DFT results

r2SCAN0 gives Na2ZnSnO4 in C2/m a computed band gap of 4.5 eV.
PET-OMat-S (machine-learned potential) predicts that FeBC in P63mc (+0.5% biaxial strain in the (11-20) plane) has an energy relative to the unstrained cell of 0.474 meV/atom and a mean in-plane stress, positive in tension of 1.891 GPa.
PET-OMat-S (machine-learned potential) predicts that MnFe2Ni9 in P-3m1 has a bulk modulus of 179 GPa.
DFT (r2SCAN) gives a 2D sheet of BiSbTe3 a mean in-plane Young's modulus of the sheet of 58.45 N/m.
DFT (LDA) predicts that CoAl2 in P-3m1 has a magnetic moment of 0.1 μB per atom.
DFT (r2SCAN) predicts that CaF2 in Fm-3m (applied [001]–[110] shear of +6.75%) has an energy relative to the unstrained cell of 6.748 meV/atom and a shear stress of 2.367 GPa.
DFT (PBE) gives Zr2GeSiO8 in I-4 (+1.6% uniaxial strain along [100], other dimensions held) an energy relative to the unstrained cell of 2.868 meV/atom and a uniaxial stress, positive in tension of 5.975 GPa.
DFT (PBE) gives Cd3S2Se in I4/mmm a volume of 22 Å³ per atom.
PBE+U gives LuFe4B3O10 in Cm a volume of 11 Å³ per atom.
DFT (PBE) predicts that B2NP in R3m has a static dielectric constant of 10.
PBE+U predicts that CsRb2Mn2F7 in I4/mmm has a largest spin moment on one atom of 4.660 μB.
DFT (PBE) gives InAl5 in C2/m a volume of 18 Å³ per atom.
MACE-MPA-0+D3(BJ) (machine-learned potential) gives Mg2Zn4SSe5 in P3m1 a shear modulus (Hill average) of 21.85 GPa, a Young's modulus (Hill average) of 58.42 GPa, an elastic constant C11 of 90.47 GPa, an elastic constant C12 of 47.23 GPa, an elastic constant C13 of 37.66 GPa and an elastic constant C33 of 111.7 GPa.
WC gives PbSnSTe in R3m a computed band gap of 0.2 eV.
MEAM (force field) predicts that fcc Co has a bulk modulus of 195 GPa. Experimentally, it has a bulk modulus of 182 GPa (300 K).
PBEsol+U predicts that a 2D sheet of VS2 (in-plane εxx = εyy = +2%) has a magnetic moment of 0.3 μB per atom.